DFT results

tetragonal ordered Hf0.5Zr0.5O2 [I4_1/a, #88]
functional: MACE-MPA-0 (machine-learned potential)
total energy with respect to the C2/m structure: -32.03 meV/atom

4H-SnS2 [P63mc]
functional: optB88-vdW
remark: doubtful: it includes the strain energy of another functional's geometry
ΔEf: -0.55 eV/atom
measured: SnS2 (P-3m1): formation enthalpy = -153.5 kJ/mol (298 K)

rhombohedral HgZnSeTe [R3m, #160], [0001] axis strained uniaxially by -3%
functional: MACE-MPA-0 (machine-learned potential)
remark: without LO-TO splitting
highest-frequency Γ mode without LO–TO splitting: 194 cm-1

monoclinic PdAu4Cu3Sn4 [C2/m, #12], at a pressure of 3 GPa
functional: DFT-r2SCAN
longest Au bond length in the first coordination shell: 2.926 Å
ΔV/V0: -2.663 %

cubic NaBiHf2O6 [Fm-3m, #225]
functional: SevenNet-l3i5 (machine-learned potential)
ΔEf: -2.53 eV/atom

monoclinic GaAlO3 [Cm, #8]
functional: HSE06@PBE
calculated band-gap energy: 5.05 eV
measured: GaAlO3 (alloy, R-3c): band gap = 6.45 eV (film, XPS energy-loss onset)

orthorhombic ordered Cu3Sn0.5Si0.5 [Pmm2, #25], [010] axis strained uniaxially by +2.4%
functional: DFT-PBE
electronic density of states near the Fermi level (within about 0.2 eV): 0.242 states/eV per atom

rhombohedral RbYS2 [R-3m, #166], under biaxial strain of +1% in the (11-20) plane
functional: DFT-PBEsol
total energy per atom referenced to zero strain: 1.655 meV/atom
average in-plane stress (σxx + σyy)/2 (tensile > 0): 0.982 GPa

hexagonal SrNi5 [P6/mmm, #191], same cell size and shape as LaNi5
functional: DFT-PBEsol
electronic density of states near the Fermi level (within about 0.2 eV): 1.206 states/eV per atom
spin polarisation in the vicinity of the Fermi level: -49.54 %
maximum site-projected spin moment: 0.504 μB

defect chalcopyrite zinc indium selenide
functional: TPSS
remark: doubtful: it includes the strain energy of another functional's geometry
ΔEf: -0.59 eV/atom

cubic boron nitride
functional: DFT (LDA)
calculated lowest direct bandgap: 8.812 eV
measured: BN (hexagonal (layered), P63/mmc): smallest direct gap = 6.42 eV (film, 300 K, photocurrent excitation spectroscopy)

monoclinic Co3NiSi4 [P2_1, #4]
functional: DFT (LDA)
remark: doubtful: the average over energy may be far from the value at the Fermi level itself, and can even change the other way
electronic density of states near the Fermi level (within about 0.4 eV): 0.366 states/eV per atom

GaAl3N4 [P-4m2], -2.4% biaxial strain in the (110) plane
functional: HSE06@PBE
calculated band-gap energy: 4.40 eV
measured: Al0.75Ga0.25N (alloy, wurtzite, P63mc): band gap = 5.25 eV (film, 300 K, deep-UV photoluminescence)

Li8VO6 [R-3]
functional: DFT-r2SCAN
remark: doubtful
spin polarisation in the vicinity of the Fermi level: 100 %

trigonal MgZn2Se3 [P3m1, #156]
functional: MACE-MPA-0 (machine-learned potential)
ΔEf: -0.89 eV/atom

tetragonal TiMoRu3Co3 [P4mm, #99], at a pressure of 4 GPa
functional: DFT-r2SCAN
electronic density of states near the Fermi level (within about 0.2 eV): 1.067 states/eV per atom

Ir3Ag3Sb2 [P4mm]
functional: MACE-MPA-0 (machine-learned potential)
incompressibility: 106 GPa

zinc-blende gallium antimonide, at a pressure of 2 GPa
functional: PET-OMAD-S (machine-learned potential)
cell volume per atom: 27.4 Å3/atom

rhombohedral Ti5C2N3 [R-3m, #166], (0001) biaxial strain, ε∥ = -3%, ε⊥ = 0
functional: MS2
calculated band-gap energy: 0.00 eV

tetragonal ordered Ga0.5Al0.5P [P-4m2, #115]
functional: DFT-PBE
a: 3.896 Å
lattice parameter c: 10.99 Å
density: 3.157 g/cm^3
mean nearest-neighbor separation: 2.382 Å
shortest Ga nearest-neighbour distance: 2.384 Å
longest Ga bond length in the first coordination shell: 2.388 Å

W2MoSi6 [C222], +1.6% biaxial strain in the (100) plane
functional: MACE-MPA-0 (machine-learned potential)
remark: without LO-TO splitting
highest-frequency Γ mode without LO–TO splitting: 398 cm-1

tetragonal Pb4C3Ge [P-4m2, #115]
functional: PET-OMat-S (machine-learned potential)
remark: without LO-TO splitting
highest-frequency Γ mode without LO–TO splitting: 468 cm-1

monoclinic In4BAl3N8 [Cm, #8]
functional: PET-MAD-S 1.6 (machine-learned potential)
cell volume per atom: 12.3 Å3/atom

trigonal ordered Hg0.5Zn0.5Se [P3m1, #156], under biaxial strain of -1% in the (0001) plane
functional: Stillinger-Weber (force field)
total energy per atom referenced to zero strain: 1.772 meV/atom
average in-plane stress (σxx + σyy)/2 (tensile > 0): -1.131 GPa